Simulation summary

Q: What does MACE-MPA-0 (machine-learned potential) give for ZrFe6Si6 (P6/mmm) (remark: not the ground state)?
A: The volume per atom is 12.2 Å³ per atom.

Task: estimate the PBEsol result for Al2NP (R3m) (remark: without LO-TO splitting).
Answer: highest-frequency Γ mode without LO–TO splitting 639 cm-1

Q: What does PBE give for an YAuZn4(11-20) slab (P6/mmm) (8.8 Å film) (remark: doubtful)?
A: The N(E) within ~0.2 eV of E_F is 0.601 states/eV per atom.

Task: estimate the PET-OMat-S (machine-learned potential) result for a Th2Cu(101) slab (I4/mcm) (6.7 Å film).
Answer: surface energy per unit area 1.06 J m-2

In experiments on TiO2 (rutile, P42/mnm), the mean surface energy is 2.2 J/m² (anhydrous surface).
Task: estimate the Buckingham (force field) result for the (100) facet of TiO2(B) (17.3 Å film).
Answer: surface energy per unit area 1.21 J m-2

Q: What does PBE give for S replacing C (SC) (next to 2 Mo, 3 Ta and 1 W) in Ta2WMoC4 (C2) (1 in 12) (remark: doubtful: it includes the strain energy of another functional's geometry)?
A: The substitutional energy is -0.93 eV.

Q: What does PBE give for Ti2GeO6 (C2)?
A: The volumetric mass density is 2.704 g/cm3, the mean nearest-neighbor separation is 1.782 Å, the lattice parameter a is 9.474 Å, the lattice parameter b is 5.646 Å, the unit-cell edge length c is 6.073 Å and the conventional unit-cell parameter β is 91.57 °.

Task: estimate the PBEsol result for a Ga2AlPAs2(11-20) slab (P3m1) (5.9 Å film).
Answer: theoretical minimum direct energy gap 0.478 eV

Measurements on SiO2 (amorphous) find a mean surface energy of 0.26 J/m² (296 K, total surface energy, anhydrous, heat of solution).
Task: estimate the rigid-ion Morse (force field) result for an alpha-cristobalite SiO2(100) slab (P41212) (5.1 Å film).
Answer: surface energy per unit area 1.79 J m-2

Task: estimate the PBE result for a TiGe2O6(001) slab (C2) (5.9 Å film).
Answer: theoretical minimum direct energy gap 2.831 eV

Task: estimate the r²SCAN+rVV10 result for Nb replacing Al (NbAl) in Heusler TiAlRu2 (12.5% Nb) (remark: doubtful).
Answer: N(E) within ~0.4 eV of E_F 0.563 states/eV per atom

Task: estimate the PBEsol result for a Zr2TiN3(10-10) slab (P-3m1) (5.5 Å film).
Answer: N(E) within ~0.2 eV of E_F 0.593 states/eV per atom

Q: What does LDA give for a neutral Zn vacancy (VZn) (site 1 of 2) in Mg2CdZn2O5 (Cm) (30-atom cell)?
A: The total spin magnetic moment of the cell is 2 Bohr magnetons and the highest spin magnetic moment among all atomic sites is 0.389 Bohr magnetons.

Task: estimate the PBE result for a neutral S self-interstitial (S_i) in NbSnS4 (P2/m) (24-atom cell).
Answer: N(E) within ~0.4 eV of E_F 0.299 states/eV per atom

Q: What does SevenNet-0 (machine-learned potential) give for a neutral P vacancy (VP) in ordered InAs0.75P0.25 (P-43m) (32-atom cell, from the pure elements)?
A: The E_f is 1.45 eV.

Task: estimate the WC result for a free-standing 2D crystal of ScSb3Se2Te4.
Answer: theoretical maximum bandgap in the neighbourhood of the Fermi energy 0.766 eV and theoretical energy gap between occupied and unoccupied states 0.766 eV

Q: What does BLYP give for a L12 VPt3(111) slab (4.5 Å film) (remark: doubtful)?
A: The work function Φ is 4.97 eV.

Task: estimate the PBE result for Pb substituting for Al in AgCuNiAl (F-43m) (1 in 8).
Answer: substitutional energy 2.01 eV

Q: What does PBEsol give for a neutral O vacancy (VO) (site 1 of 3) in monoclinic CsH2PO4 (P21/m) (32-atom cell, from the pure elements)?
A: The E_f is 3.61 eV.

Task: estimate the r²SCAN result for HfZrTiGeO8 (I-4).
Answer: hole eff. mass (directional harmonic avg.) 2.181 mₑ

Q: What does r²SCAN give for P replacing C (PC) (site 3 of 4) in ordered Sn0.25Ge1.75C (P3m1) (25% P)?
A: The N(E) within ~0.4 eV of E_F is 0.252 states/eV per atom.

Task: estimate the PBEsol result for neutral antisite Be on the Ge sublattice (BeGe) in BeGePAs (R3m) (28-atom cell, from the pure elements).
Answer: E_f 0.16 eV

Q: What does PBEsol give for N substituting for O (next to 1 Sc and 2 Ta) in ScTaO4 (I-4m2) (1 in 20)?
A: The lattice parameter a is 3.935 Å, the unit-cell edge length c is 10.17 Å, the average nearest-neighbor distance at the 3-coordinate dopant site is 2.110 Å and the relative change in volume per atom is 0.526 %.

Q: What does PBE give for the (110) surface of MnPdNiAl (P4mm) (4.2 Å film)?
A: The surface energy per unit area is 1.44 J m-2.

Task: estimate the PBE result for a Nb4Ta2C3(110) slab (C2/m) (9.2 Å film).
Answer: surface energy per unit area 3.17 J m-2

When HfTiO4 (orthorhombic alpha-PbO2 type, disordered, Pbcn) is measured, the formation enthalpy is -2034 kJ/mol (powder, 298 K, oxide-melt solution calorimetry with tabulated oxide enthalpies).
Q: What does WC give for ordered Hf0.5Ti0.5O2 (I41/a) (remark: doubtful: it includes the strain energy of another functional's geometry)?
A: The E_f is -3.32 eV/atom.

Task: estimate the LDA result for a neutral interstitial F atom (F_i) in ordered In0.75Ga0.25Se (P3m1) (32-atom cell, from the pure elements) (remark: doubtful: it includes the strain energy of another functional's geometry).
Answer: E_f -2.73 eV

Task: estimate the PBE result for the (11-20) surface of CoCuSi4 (R-3m) (5.8 Å film).
Answer: work function Φ 4.93 eV

Q: What does PET-OMAD-S (machine-learned potential) give for the (010) surface of LiAgTa2Te6 (C2/m) (3.7 Å film)?
A: The surface energy per unit area is 0.53 J m-2.

Task: estimate the PBEsol+D3(BJ) result for Pb replacing Mg (PbMg) in Au3Mg2 (P-3m1) (16.7% Pb).
Answer: N(E) within ~0.4 eV of E_F 0.314 states/eV per atom

Task: estimate the SCAN result for Ti3CN2 (P21/m).
Answer: E_f -1.69 eV/atom

Task: estimate the r²SCAN result for a NaLiGa2Te4(100) slab (I-4) (13.5 Å film) (remark: doubtful: it includes the strain energy of another functional's geometry).
Answer: surface energy per unit area 0.35 J m-2